Relaxed structures from a DFT study of Rh on Hf's site in HfO2 (P42/nmc)

They can include metastable forms and reference structures, such as a clean host or a free molecule. Learned potentials proposed many of the starting structures, and made any amorphous part.

A periodic cell (Hf19O40Rh, charge +6, net moment 3 μB), relaxed in HSE06 with forces of up to 0.46 eV/Å left:
60
Lattice="3.5764 7.1528 -5.2019 3.5764 7.1528 5.2019 7.1528 -3.5764 -5.2019" pbc="T T T"
O 9.962 2.865 -7.957
O 10.017 5.881 -7.945
O 7.968 4.387 -7.578
Hf 6.097 4.422 -6.6
Hf 9.607 4.39 -6.39
O 6.031 2.625 -5.445
O 6.209 6.195 -5.442
O 13.36 9.947 -5.371
O 9.868 2.651 -5.268
O 9.818 6.162 -5.277
O 8.002 0.991 -5.126
O 7.957 4.395 -5.022
O 11.748 7.95 -5.014
O 7.966 8.002 -4.953
Hf 7.932 -0.75 -4.084
Hf 4.453 6.276 -4.065
Hf 4.47 2.864 -3.983
Hf 7.995 6.208 -3.973
Hf 8.108 9.827 -4.027
Hf 7.984 2.657 -3.893
Hf 11.695 9.814 -3.92
Hf 11.581 6.267 -3.78
Hf 4.573 -1.136 -3.649
O 6.123 9.511 -3.125
O 2.752 2.474 -2.979
O 9.897 9.818 -2.879
O 6.205 2.63 -2.807
O 6.162 6.676 -2.802
O 9.682 2.69 -2.687
O 9.8 6.376 -2.742
O 4.535 4.495 -2.569
O 8.003 0.787 -2.481
O 11.8 8.059 -2.469
O 7.855 11.494 -2.52
O 7.953 4.595 -2.444
O 8.121 8.315 -2.364
O 4.549 0.518 -2.257
Rh 6.38 8.3 -1.74
Hf 10.018 8.11 -1.429
Hf 6.284 0.711 -1.259
Hf 2.719 0.911 -1.308
Hf 6.26 4.187 -1.342
Hf 2.847 4.605 -1.329
Hf 9.74 4.589 -1.299
Hf 6.144 11.752 -1.279
O 4.568 8.005 -1.055
O 6.496 9.737 -0.562
O 2.833 2.812 -0.365
O 6.261 2.505 -0.236
O 6.965 7.193 -0.207
O 9.728 6.36 -0.142
O 4.747 4.642 0.077
O 7.905 11.691 0.075
O 0.921 0.976 0.248
O 7.86 4.479 0.173
O 4.635 7.978 0.354
O 7.83 7.867 0.494
Hf 4.31 6.168 1.482
O 6.178 6.096 2.293
O 4.387 8.028 2.829

A periodic cell (Hf19O40Rh, charge +7, net moment 4 μB), relaxed in DD-RSH-CAM with forces of up to 0.17 eV/Å left:
60
Lattice="3.5764 7.1528 -5.2019 3.5764 7.1528 5.2019 7.1528 -3.5764 -5.2019" pbc="T T T"
O 9.772 2.755 -7.926
O 9.997 6.059 -7.802
O 7.97 4.47 -7.649
Hf 6.237 4.305 -6.548
Hf 9.71 4.413 -6.509
Hf 9.993 7.887 -6.402
O 6.033 6.221 -5.605
O 10.27 2.789 -5.404
O 13.264 9.946 -5.372
O 6.285 2.712 -5.286
O 6.219 -0.664 -5.16
O 10.014 6.152 -5.185
O 8.148 4.422 -5.101
O 8.078 7.908 -5.117
O 11.812 7.982 -5.052
O 8.261 1.035 -5.037
O 6.254 6.079 -4.207
Hf 8.122 -0.726 -3.965
Hf 4.187 6.184 -4.013
Hf 8.351 6.149 -3.88
Hf 7.998 9.671 -3.938
Hf 11.568 9.842 -3.886
Hf 4.626 2.741 -3.826
Hf 8.058 2.717 -3.845
Hf 4.635 -0.892 -3.696
Hf 11.652 6.525 -3.656
O 9.824 2.614 -2.773
O 2.798 2.668 -2.772
O 6.346 2.766 -2.71
O 9.729 9.752 -2.728
O 6.315 9.799 -2.562
O 4.71 0.88 -2.491
O 8.02 0.877 -2.478
O 9.923 6.355 -2.535
O 7.907 7.807 -2.51
O 4.589 4.618 -2.446
O 8.029 4.643 -2.394
O 11.664 8.152 -2.382
O 8.081 11.659 -2.424
O 4.809 7.603 -2.302
Hf 2.951 0.964 -1.408
Rh 6.369 8.129 -1.363
Hf 6.235 11.803 -1.402
Hf 2.793 4.568 -1.251
Hf 9.731 8.114 -1.283
Hf 6.281 4.243 -1.247
Hf 9.71 4.682 -1.049
O 6.108 6.421 -0.594
O 5.366 8.965 -0.168
O 6.369 2.522 -0.117
O 2.711 2.64 -0.12
O 7.888 8.294 -0.014
O 7.686 11.453 0.142
O 4.605 4.321 0.174
O 7.898 4.634 0.209
O 0.639 0.975 0.512
Hf 4.48 6.014 1.394
O 4.336 8.057 1.805
O 6.325 6.422 2.284
O 4.465 8.028 3.215

A periodic cell (Hf19O40Rh, charge +6, net moment 1 μB), relaxed in DD-RSH-CAM with forces of up to 0.25 eV/Å left:
60
Lattice="3.5764 7.1528 -5.2019 3.5764 7.1528 5.2019 7.1528 -3.5764 -5.2019" pbc="T T T"
O 9.959 2.862 -7.955
O 10.017 5.892 -7.927
O 7.966 4.391 -7.555
Hf 6.096 4.426 -6.585
Hf 9.612 4.393 -6.378
O 6.007 2.613 -5.447
O 6.199 6.205 -5.449
O 13.347 9.934 -5.374
O 9.879 2.653 -5.268
O 9.807 6.166 -5.265
O 8.006 1 -5.13
O 7.954 4.398 -5
O 11.76 7.931 -5.018
O 7.979 8.005 -4.979
Hf 7.925 -0.747 -4.089
Hf 4.454 6.283 -4.059
Hf 4.487 2.858 -3.961
Hf 8.114 9.821 -4.034
Hf 8.004 2.658 -3.885
Hf 7.986 6.232 -3.944
Hf 11.696 9.803 -3.919
Hf 11.573 6.261 -3.767
Hf 4.585 -1.145 -3.632
O 6.119 9.506 -3.141
O 2.749 2.477 -3.004
O 9.894 9.811 -2.877
O 6.229 2.655 -2.807
O 6.141 6.693 -2.826
O 9.695 2.695 -2.687
O 9.81 6.367 -2.726
O 4.534 4.481 -2.555
O 8.01 0.79 -2.482
O 11.795 8.06 -2.469
O 7.865 11.508 -2.515
O 7.96 4.616 -2.417
O 8.116 8.264 -2.404
O 4.569 0.554 -2.287
Rh 6.386 8.313 -1.755
Hf 10.009 8.116 -1.436
Hf 6.293 0.702 -1.251
Hf 2.737 0.905 -1.332
Hf 6.268 4.19 -1.336
Hf 2.842 4.6 -1.327
Hf 9.756 4.597 -1.279
Hf 6.15 11.762 -1.286
O 4.571 8.04 -1.057
O 6.536 9.721 -0.607
O 2.828 2.801 -0.384
O 6.929 7.161 -0.258
O 6.281 2.502 -0.234
O 9.718 6.382 -0.127
O 4.744 4.622 0.09
O 7.905 11.684 0.091
O 0.869 0.978 0.246
O 7.873 4.476 0.195
O 4.631 7.992 0.34
O 7.727 7.811 0.495
Hf 4.319 6.17 1.479
O 6.187 6.111 2.304
O 4.395 8.029 2.828

A periodic cell (Hf19O40Rh, charge +4, atomic moments summing to 2.8 μB), relaxed in r2SCAN with forces of up to 0.19 eV/Å left:
60
Lattice="3.5764 7.1528 -5.2019 3.5764 7.1528 5.2019 7.1528 -3.5764 -5.2019" pbc="T T T"
O 9.755 2.812 -8.028
O 9.949 6.003 -7.987
O 7.919 4.43 -7.592
Hf 6.143 4.362 -6.586
Hf 9.696 4.4 -6.565
O 6.231 6.263 -5.575
O 6.129 2.633 -5.477
O 10.05 2.706 -5.456
O 13.377 9.846 -5.485
O 9.947 6.116 -5.354
O 8.06 0.992 -5.057
O 8.094 4.401 -5.057
O 4.392 4.483 -5.085
O 11.685 7.996 -4.981
O 8.129 7.994 -4.897
O 6.255 6.223 -4.107
Hf 8.031 -0.767 -3.988
Hf 4.541 2.774 -3.994
Hf 8.317 6.171 -3.956
Hf 4.193 6.251 -4.022
Hf 7.916 9.819 -3.951
Hf 8.029 2.695 -3.89
Hf 11.53 9.791 -3.947
Hf 11.729 6.273 -3.832
O 6.181 10.059 -2.987
O 2.83 2.703 -2.864
O 9.803 2.729 -2.858
O 6.253 2.836 -2.889
O 9.722 9.683 -2.861
O 9.916 6.423 -2.784
O 8.026 11.635 -2.459
O 7.934 0.957 -2.426
O 4.558 4.717 -2.434
O 8.019 4.689 -2.39
O 11.736 8.075 -2.39
O 4.607 0.752 -2.316
O 7.748 7.88 -2.157
O 4.84 7.762 -2.089
Hf 2.759 0.986 -1.447
Hf 9.958 8.051 -1.375
Hf 6.192 11.634 -1.436
Hf 6.284 4.301 -1.309
Hf 2.805 4.524 -1.323
Hf 6.302 0.762 -1.202
Hf 9.822 4.551 -1.212
Rh 6.289 7.968 -0.921
O 6.329 6.156 -0.362
O 6.257 9.838 -0.387
O 6.349 2.588 -0.274
O 2.706 2.689 -0.317
O 9.718 6.387 -0.184
O 4.552 4.396 0.177
O 8.042 4.44 0.243
O 0.743 0.96 0.371
O 7.747 8.046 0.433
O 4.846 8.016 0.464
Hf 4.447 6.163 1.302
Hf 8.073 6.195 1.371
O 6.231 6.294 2.366
O 4.458 8.2 2.959

A periodic cell (Hf19O40Rh, charge +2, atomic moments summing to 1 μB), relaxed in r2SCAN with forces of up to 0.86 eV/Å left:
60
Lattice="3.5764 7.1528 -5.2019 3.5764 7.1528 5.2019 7.1528 -3.5764 -5.2019" pbc="T T T"
O 9.932 2.918 -8.064
O 7.905 4.42 -7.602
Hf 9.541 4.508 -6.471
O 6.153 6.196 -5.577
O 6.317 2.781 -5.519
O 13.456 9.809 -5.489
O 9.836 2.688 -5.433
O 9.79 6.318 -5.448
O 7.987 0.971 -4.966
O 4.384 4.379 -5.043
O 8.09 4.532 -4.955
O 11.77 8.014 -4.93
O 7.923 8.064 -4.939
Hf 4.456 6.153 -4.057
Hf 7.976 -0.801 -4.012
Hf 4.486 2.612 -3.975
Hf 7.974 2.738 -3.949
Hf 8.097 6.313 -3.891
Hf 8.017 9.827 -3.939
Hf 11.648 9.86 -3.894
Hf 11.665 6.353 -3.784
O 6.195 6.495 -2.973
O 6.314 -1.178 -2.874
O 2.748 2.668 -2.85
O 6.243 2.693 -2.853
O 9.869 6.383 -2.87
O 6.149 9.649 -2.875
O 9.802 9.8 -2.933
O 9.714 2.724 -2.838
O 7.875 11.56 -2.452
O 7.994 0.791 -2.36
O 4.522 4.576 -2.418
O 8.007 4.607 -2.392
O 11.734 8.127 -2.363
O 4.439 0.726 -2.309
O 8.111 8.073 -2.316
Rh 6.328 8.018 -1.604
Hf 9.676 11.618 -1.437
Hf 6.22 0.895 -1.331
Hf 9.777 4.428 -1.32
Hf 2.786 4.545 -1.34
Hf 6.275 4.488 -1.285
Hf 9.896 8.064 -1.25
Hf 2.652 0.93 -1.233
Hf 6.164 11.475 -1.249
O 4.504 8.031 -1.028
O 6.556 6.404 -0.427
O 6.281 2.642 -0.287
O 2.696 2.794 -0.271
O 9.991 6.192 -0.335
O 6.417 9.625 -0.308
O 8.049 4.447 0.212
O 4.586 4.515 0.196
O 1.011 0.896 0.396
O 8.505 8.008 0.405
O 4.432 8.056 0.397
Hf 8.004 6.251 1.263
Hf 4.315 6.174 1.375
O 6.167 6.146 2.19
O 4.447 8.043 2.876
